First-principles data

Compound; Symmetry; System; Method; Remark; Result; observed
Ga3Ni3RuFe2Mn3; Imm2, no. 44; -; DFT (PBEsol); -; "energy of mixing from MnRuNiGa and MnFeNiGa in the F-43m structure -2.533 meV/atom; Poisson's ratio (Hill average) 0.311; longitudinal speed of sound in a polycrystal 6.072 km/s; transverse speed of sound in a polycrystal 3.182 km/s; elastic Debye temperature 466.3 K"; -
ZnMo2Ti3; P4/mmm, no. 123; -; DFT (PBEsol); -; formation energy -0.15 eV/atom; -
Al5Y; P4/mmm; -; DFT (PBEsol); -; "Drude plasma energy (mean over directions) 6.703 eV; Drude plasma energy (in the basal plane) 7.842 eV; Drude plasma energy (along c) 3.433 eV; resistivity times mean free path, ρλ (mean over directions) 9.439 10⁻¹⁶ Ω m²; resistivity times mean free path, ρλ (in the basal plane) 7.239 10⁻¹⁶ Ω m²; resistivity times mean free path, ρλ (along c) 24.07 10⁻¹⁶ Ω m²"; -
Nb2TaMg3N6; C2/m, no. 12; -; TM; doubtful: it includes the strain energy of another functional's geometry; energy of mixing from MgTaN2 and MgNbN2 in the R-3m structure -4.131 meV/atom; -
SnSiGe2; Pm, no. 6; +2% [010] uniaxial strain; OFR2; -; "density of states within about 0.2 eV of the Fermi level 0.031 states/eV per atom; energy relative to the unstrained cell 1.739 meV/atom; uniaxial stress, positive in tension 1.988 GPa"; -
Fe3Sr2O5; Cmmm, no. 65; -; PBEsol+U; -; net magnetic moment 1.20 μB/atom; -
GaAl2BN4; I-42m; -; r2SCAN meta-GGA; -; volume 9.4 Å³/atom; -
LaYMo2N6; Pm; -; r2SCAN meta-GGA; -; "lattice constant a 5.672 Å; lattice constant b 3.774 Å; lattice constant c 7.947 Å; density 5.188 g/cm³; mean distance to the nearest neighbour 1.959 Å; β of the conventional cell 108.6 °"; -
BaBiO2Cl; I4mm; -; DFT (PBEsol); -; static dielectric constant 17.7; -
Al5GaN5P; P3m1, no. 156; -; MACE-MPA-0 (machine-learned potential); -; formation energy -1.13 eV/atom; -
MgLiNaTe2; P3m1, no. 156; -; TASK; -; hole mass (harmonic mean over directions) 0.818 m_e; -
Al3BN2P2; P-4m2, no. 115; -; DFT (PBEsol); -; "shear modulus (Hill average) 91.21 GPa; Young's modulus (Hill average) 227.8 GPa; elastic constant C11 295.6 GPa; elastic constant C12 47.88 GPa; elastic constant C13 116.2 GPa"; -
ScNiF6; R-3; at 1.5 GPa; r2SCAN+rVV10; -; volume 11.8 Å³/atom; -
Ga2CdGeAs4; I-42m, no. 121; -; LAK; -; mean electron effective mass 0.06 m_e; -
SnMoW; I4/mmm, no. 139; under biaxial strain of +1% in the (001) plane; DFT (PBEsol); -; lowest optical phonon at the zone centre (negative if imaginary) 61.49 cm⁻¹; -
GaIn3As4; P2/m; -; HSEsol; -; calculated band gap 0.00 eV; GaIn3As4 (alloy, F-43m): band gap 0.57 eV (13 K, photoluminescence)
Ba2AuAs; Fm-3m; -; PET-OMAD-S (machine-learned potential); -; "shear modulus (Hill average) 20.94 GPa; Young's modulus (Hill average) 53.20 GPa; elastic constant C11 76.83 GPa; elastic constant C12 19.56 GPa; elastic constant C44 16.95 GPa; Poisson's ratio (Hill average) 0.271"; -
Cu3Pd; I4/mmm, no. 139; -; DFT (PBEsol); -; volume 12.2 Å³/atom; Cu3Pd (P4/mmm): volume 12.50 Å³/atom (diffraction)
TiHfSi; P4/nmm, no. 129; +2.4% strain along the [110] axis, no transverse cell relaxation; DFT (PBEsol); -; "density of states within about 0.2 eV of the Fermi level 0.818 states/eV per atom; energy relative to the unstrained cell 7.344 meV/atom; uniaxial stress, positive in tension 5.833 GPa"; -
CdHg2ZnS4; R3m; -; DFT (PBEsol); without LO-TO splitting; highest zone-center phonon frequency 319 cm-1; -
Zr2Se3Te; P-6m2, no. 187; -; DFT-LDA; -; volume 24.5 Å³/atom; -
germanium disulphide (GeS2); I-42d, no. 122; under biaxial strain of +1.2% in the (110) plane; HSE06 hybrid DFT; -; lowest optical phonon at the zone centre (negative if imaginary) 94.18 cm⁻¹; -
Al4PAs3; Pmm2, no. 25; -; r2SCAN meta-GGA; doubtful; hole mass (harmonic mean over directions) 0.325 m_e; -
magnesium dicarbide (MgC2); P4_2/mnm, no. 136; +1.6% (110) biaxial strain, out-of-plane dimension fixed; MACE-MPA-0 (machine-learned potential); -; "energy relative to the unstrained cell 4.444 meV/atom; mean in-plane stress, positive in tension 3.249 GPa"; -